DFT results

Task: estimate the rVV10 result for Au₂PSe [R3̄m, rhombohedral].
Answer: density of electronic states g(E) within roughly 0.2 eV on either side of the Fermi level 0.462 states/eV per atom and average Fermi velocity 8.075 10⁵ m/s

Q: What does SevenNet-l3i5 (machine-learned potential) give for Ni₃MnSe₂S₂ [Cmm2, orthorhombic]?
A: The G_VRH is 12.66 GPa, the VRH Young's modulus is 33.54 GPa, the Voigt-Reuss-Hill Poisson ratio ν_VRH is 0.325, the polycrystalline longitudinal elastic wave velocity v_l is 3.024 km s⁻¹, the transverse elastic wave velocity in the polycrystal is 1.541 km s⁻¹ and the θ_D from elastic constants is 197.5 K.

Task: estimate the DFT-PBEsol result for Ag₂NiY₃ [P4/mmm, tetragonal].
Answer: volume per atom 21 Å³/atom

Q: What does DFT-PBEsol give for BaCuOH [P4/nmm, tetragonal]?
A: The volume per atom is 14 Å³/atom.

Q: What does PBEsol+DMFT give for PbCo₂Mn [Fm3̄m, cubic]?
A: The largest local d moment surviving at long times in the paramagnet is 3.598 Bohr magnetons and the max. d-shell μ_inst is 3.738 Bohr magnetons.

Task: estimate the EAM (force field) result for Al₆Cu₂CoPt [P3m1, trigonal].
Answer: bulk modulus 87 GPa

Task: estimate the BEEF-vdW result for Ti₄Zr₃HfGe₄ [Amm2, orthorhombic] (-3.6% biaxial strain in the (010) plane).
Answer: density of electronic states g(E) within roughly 0.4 eV on either side of the Fermi level 0.921 states/eV per atom

Task: estimate the vdW-DF result for CrAs₂ [P6̄m2, hexagonal].
Answer: volume per atom 19 Å³/atom

Q: What does MACE-MPA-0+D3(BJ) (machine-learned potential) give for RuO4 [C2/c] (-0.75% uniaxial strain along [100])?
A: The volume per atom is 15 Å³/atom.

Q: What does DFT-r2SCAN give for TlSbF4 [C2]?
A: The volume per atom is 19 Å³/atom.
Measurements on TlSbF4 (P21/c) find a volume of 18.04 Å³/atom (diffraction).

Task: estimate the DFT (LDA) result for B2 LaP.
Answer: density of electronic states g(E) within roughly 0.2 eV on either side of the Fermi level 0.452 states/eV per atom and average Fermi velocity 3.498 10⁵ m/s

Task: estimate the DFT-r2SCAN result for Cs₂SCl₂Br₄ [I4/mmm, tetragonal].
Answer: theoretical energy band gap 1.8 eV

Q: What does DFT-HSE06 give for Al₂PtCo [P2₁, monoclinic]?
A: The density of electronic states g(E) within roughly 0.4 eV on either side of the Fermi level is 0.185 states/eV per atom, the spin polarisation near the Fermi level is -27.91 % and the largest local magnetic moment (spin contribution) is 1.469 Bohr magnetons.

Q: What does DFT-r2SCAN give for Ga₂CuHf [Cmcm, orthorhombic] (at 2 GPa)?
A: The density of electronic states g(E) within roughly 0.2 eV on either side of the Fermi level is 0.424 states/eV per atom.

Task: estimate the HISS result for Sn₄SSe₆Te [P3m1, trigonal] (+1.5% uniaxial strain along [11-20]).
Answer: theoretical energy band gap 0.0 eV

Q: What does DFT-PBEsol give for Pb₃Si₁₃ [R3m, rhombohedral]?
A: The volume per atom is 23 Å³/atom.